Computed values

Q: What does MS-B86bl give for Hg1 S1 Se1 Zn1 in P3m1, no. 156?
A: The calculated bandgap energy is 0.44 eV.

Q: What does HISS give for Co3 Cu1 Ni4 in Cm, no. 8?
A: The DOS within ~0.2 eV of EF is 0.225 states/eV per atom, the spin polarization ratio near the Fermi energy is -15.85 % and the largest local spin magnetic moment μ_spin is 2.219 μB.

Task: estimate the DFT (r2SCAN) result for C1 Pb1 Zr3 in Cmcm, no. 63.
Answer: theoretical density 8.373 g/cm³, average distance from each atom to its closest neighbor 2.462 Å, lattice constant a 3.455 Å, b lattice parameter 12.32 Å, c-axis lattice parameter 9.185 Å and Pb-site bond length averaged over the 8 nearest neighbours 3.080 Å

Q: What does HSEsol give for Cl6 O1 S1 Ti1 in P-1, no. 2 ((001) biaxial strain, ε = -1%)?
A: The calculated bandgap energy is 3.59 eV.

Task: estimate the DFT (PBEsol) result for Co2 Ga4 Ni1 Y1 in R-3m, no. 166 (uniaxially strained by -0.5% along [0001]).
Answer: mean atomic volume 14.6 Å^3/atom

Q: What does hybrid DFT (HSE06) give for CaScS2 in R-3m?
A: The mean atomic volume is 19.8 Å^3/atom.

Task: estimate the rVV10 result for tin sesquiselenide (Sn2Se3) in R-3m, no. 166.
Answer: heat of formation -0.34 eV atom⁻¹

Task: estimate the MACE-MPA-0 (machine-learned potential) result for Al1 Cr1 in P4/nmm, no. 129.
Answer: heat of formation -0.11 eV atom⁻¹

Task: estimate the rev-vdW-DF2 result for Cu1 In2 S4 in P63mc, no. 186.
Answer: DOS within ~0.4 eV of EF 0.477 states/eV per atom, spin polarization ratio near the Fermi energy -5.30 % and largest local spin magnetic moment μ_spin 0.052 μB

Q: What does DFT (PBEsol) give for HfTiTl4Al6 in Fmm2?
A: The DOS within ~0.4 eV of EF is 0.502 states/eV per atom.

Task: estimate the DFT (PBEsol) result for La3 Li2 Sn2 in Immm, no. 71.
Answer: DOS within ~0.2 eV of EF 1.045 states/eV per atom

Q: What does LDA+U give for RbCoO2 in P63/mmc (remark: without LO-TO splitting)?
A: The ω_max(Γ) is 618 1/cm.

Task: estimate the r²SCAN+rVV10 result for Pt3 Se5 Te3 Zr1 in P3m1, no. 156 (+2.25% shear deformation between [11-20] and [1-100]).
Answer: DOS within ~0.4 eV of EF 0.294 states/eV per atom, energy difference ΔE with respect to the unstrained lattice 1.752 meV per atom and τ_shear 1.094 GPa

Q: What does DFT (PBEsol) give for Ir1 Mn4 Rh1 Si2 in P-4m2, no. 115?
A: The DOS within ~0.2 eV of EF is 0.683 states/eV per atom, the spin polarization ratio near the Fermi energy is 97.90 % and the largest local spin magnetic moment μ_spin is 2.875 μB.

Q: What does HSE06+D3 give for W2SSe2Te in P3m1 (+1.6% biaxial strain in the (0001) plane, other dimensions held)?
A: The average distance from each atom to its closest neighbor is 2.521 Å, the smallest first-neighbour distance of tungsten is 2.431 Å and the distance from tungsten to the furthest atom in its first coordination sphere is 2.687 Å.

Q: What does PBEsol+DMFT give for Ga1 N2 Ni1 Ti4 in P-6m2, no. 187 (uniaxially strained by -0.5% along [1-100])?
A: The calculated bandgap energy is 0.00 eV.

Q: What does hybrid DFT (HSE06) give for LiHfIrSn in F-43m?
A: The calculated bandgap energy is 2.36 eV.

Task: estimate the DFT (PBEsol) result for Mg1 Pb4 S1 Se4 in I4/m, no. 87 (at 6 GPa).
Answer: directionally averaged hole effective mass (harmonic mean) 0.141 m_0

Q: What does PET-OMat-S+D3(BJ) (machine-learned potential) give for Ga1 Na1 Se2 in Ibam, no. 72?
A: The bulk modulus B is 33 GPa.

Task: estimate the PBEsol+D3 result for Al1 B3 N4 in Amm2, no. 38.
Answer: calculated bandgap energy 3.04 eV

Task: estimate the DFT (PBEsol) result for Cd1 Pb3 S2 Se2 in R3m, no. 160.
Answer: calculated lowest direct bandgap 0.400 eV

Q: What does DFT (r2SCAN) give for CrAg3Te4 in Ima2?
A: The theoretical density is 6.541 g/cm³, the average distance from each atom to its closest neighbor is 2.701 Å, the lattice constant a is 8.646 Å, the b lattice parameter is 8.706 Å and the c-axis lattice parameter is 11.95 Å.

Task: estimate the revM06 result for Al1 B1 N1 P1 in C2/m, no. 12 (at 15 GPa).
Answer: calculated lowest direct bandgap 3.771 eV

Q: What does DFT (PBEsol) give for Cl1 F3 Ti1 in Pm-3m, no. 221 (remark: doubtful: the run may have ended in a false, metastable or unconverged electronic or spin state)?
A: The net magnetization is 0.00 Bohr magnetons per atom.

Q: What does BLYP give for Cu2 Hg1 S4 Si1 in I-42m, no. 121?
A: The mean atomic volume is 21.1 Å^3/atom.

Task: estimate the r²SCAN+D3(BJ) result for C5H6N2O4 in P-1 (+1% biaxial strain in the (010) plane).
Answer: mean atomic volume 9.3 Å^3/atom
In the lab, unstrained C5H6N2O4 (P-1) shows a volume of 9.88 Å³/atom (293 K, diffraction).

Q: What does DFT (PBEsol) give for C1 Fe1 Si1 in C2/m, no. 12 (FM)?
A: The mean atomic volume is 9.4 Å^3/atom.

Q: What does DFT (LDA) give for ditantalum pentoxide (Ta2O5) in Cmmm, no. 65 (initial space group P2/m)?
A: The calculated lowest direct bandgap is 2.732 eV.
In the lab, Ta2O5 (Amm2) shows a band gap of 4.0 eV (powder, diffuse reflectance).

Task: estimate the evGW@r²SCAN result for 4H-germanium carbide in P63mc, no. 186 (uniaxially strained by -4.5% along [0001]).
Answer: calculated lowest direct bandgap 3.804 eV

Task: estimate the r²SCAN+D3(BJ) result for C2H4Sb4 in Cc, no. 9 (at 1.5 GPa) (remark: without LO-TO splitting).
Answer: ω_max(Γ) 3039 1/cm

Task: estimate the RS-DDH result for BeGa2Te4 in I-4 (+2% biaxial strain in the (001) plane).
Answer: calculated lowest direct bandgap 1.656 eV

Q: What does SevenNet-l3i5 (machine-learned potential) give for Ca1 In2 Rh1 in Cmcm, no. 63?
A: The heat of formation is -0.56 eV atom⁻¹.